[PW91] La3Sn7 (Cmmm), (100) surface, 6.8 Å film: work function Φ = 3.47 eV
[GGA-PBE] WMoO6 (Amm2), sheet, 3 layers (remark: doubtful): work function Φ = 7.88 eV
[r²SCAN] BaNiS2(100) (P4/nmm), 8.7 Å thick film: work function Φ = 3.98 eV
[r²SCAN] α-diplatinum silicide(100), 9.8 Å thick film: work function Φ = 5.23 eV [observed: Pt2Si (I4/mmm): work function 5.17 eV (photoemission in ultrahigh vacuum)]
[GGA-PBEsol] cubic strontium disilicide(001), 6.5 Å thick film: work function Φ = 3.45 eV
[GGA-PBE] CdMgO4Zn2(010) (Amm2), 12.0 Å thick film: work function Φ = 5.41 eV
[GGA-PBE] NiPt(100) (C2/m), 13.1 Å thick film: work function Φ = 5.40 eV
[r²SCAN] Al4Ni3Pt(100) (Cmmm), 14.6 Å thick film: work function Φ = 4.34 eV
[r²SCAN] Al2CoNi(100) (P21), 13.7 Å thick film: work function Φ = 4.60 eV
[DFT-LDA] HfSTe (P3m1), sheet, 3 layers: work function Φ = 5.05 eV
[GGA-PBEsol] ScCu2N2Cl (P-6m2), (11-20) surface, 7.9 Å film: work function Φ = 4.67 eV
[DFT-LDA] HfN3Zr2(001) (I4/mmm), 20.6 Å thick film: work function Φ = 2.52 eV
[PBE+D4] monoclinic silver telluride(001), 11.4 Å thick film: work function Φ = 4.13 eV
[GGA-PBEsol] CHfTi(010) (Cmmm), 15.3 Å thick film: work function Φ = 3.56 eV
[PBE+D3(BJ)] 1T-titanium diselenide, free-standing 2D crystal, 5L: work function Φ = 5.33 eV
[RPBE] AlPd, (001)-oriented film, ca. 7 Å thick, outermost aluminum exchanged for hafnium: work function Φ = 3.08 eV
[GGA-PBE] L10 MnGa (P4/mmm), (110) surface, 5.8 Å film: work function Φ = 4.50 eV
[vdW-DF] yttrium monobromide (P-3m1), free-standing 2D crystal, 2L: work function Φ = 4.44 eV
[GGA-PBEsol] CrB-type nickel monoboride(001), 7.4 Å thick film: work function Φ = 5.27 eV
[GGA-PBEsol] FeMn2Ni(110) (P4/mmm), 8.0 Å thick film (remark: doubtful): work function Φ = 4.75 eV
[GGA-PBE] HfN3NbZr(010) (Imm2), 4.5 Å thick film: work function Φ = 2.73 eV
[r²SCAN] CoFe4(001) (C2/c), 8.8 Å thick film (remark: doubtful): work function Φ = 4.54 eV
[GGA-PBE] tricopper silicide, (100)-oriented film, ca. 7 Å thick, outermost copper exchanged for gold: work function Φ = 5.08 eV
[GGA-PBEsol] C3NbTaTi(110) (I4mm), 8.8 Å thick film: work function Φ = 3.80 eV
[r²SCAN] NiSi2Ti(001) (Pmmn), 4.8 Å thick film: work function Φ = 3.87 eV
[GGA-PBEsol] Al3CoRhRu(010) (Amm2), 8.3 Å thick film: work function Φ = 4.85 eV
[HSEsol] Zr2N2ClBr, Ta substituting for Zr (site 1 of 2) in a sheet, 1 in 8 (remark: doubtful): work function Φ = 4.50 eV
[GGA-PBE] fluorite-type platinum dialuminide(111) (Fm-3m), 17.0 Å thick film: work function Φ = 4.21 eV
[RPBE] Si2TaY(010) (Pmc21), 10.6 Å thick film: work function Φ = 3.11 eV
[GGA-PBEsol] fluorite-type nickel disilicide(111), 9.4 Å thick film: work function Φ = 4.54 eV [observed: NiSi2 (Fm-3m): work function 5.03 eV]
[revPBE] CsCl-type AgLi(110) (Pm-3m), 13.5 Å thick film: work function Φ = 3.37 eV
[r2SCAN+SOC] PdIr (R-3m), (10-11) surface, 9.4 Å film: work function Φ = 5.11 eV